Task: estimate the r2SCAN+rVV10 result for an isolated sheet of MgPbO2 (P4mm) (layer count 2) (remark: doubtful: the cell may not be fully relaxed).
Answer: ionization energy 4.24 eV

Q: What does GGA-PBEsol give for Ga substituting for Si (next to 1 Ge and 3 Si) in SiGe (Cc) (1 in 16)?
A: The lattice constant a is 7.875 Å, the lattice constant b is 15.76 Å, the lattice constant c is 6.816 Å and the change in volume per atom is 0.571 %.

Q: What does GGA-PBE give for the (010) facet of Pd2Zn (Pnma) (4.2 Å thick)?
A: The mean distance to the nearest neighbour is 2.598 Å, the distance between the film's outermost nuclei is 2.347 Å and the shortest distance between two atoms is 2.545 Å.

Task: estimate the HSE06@PBE result for the (001) surface of wolframite-type MgWO4 (P2/c) (9.9 Å film).
Answer: theoretical band gap 5.04 eV
Experiment gives bulk MgWO4 (wolframite, monoclinic, P2/c) a band gap of 4.06 eV.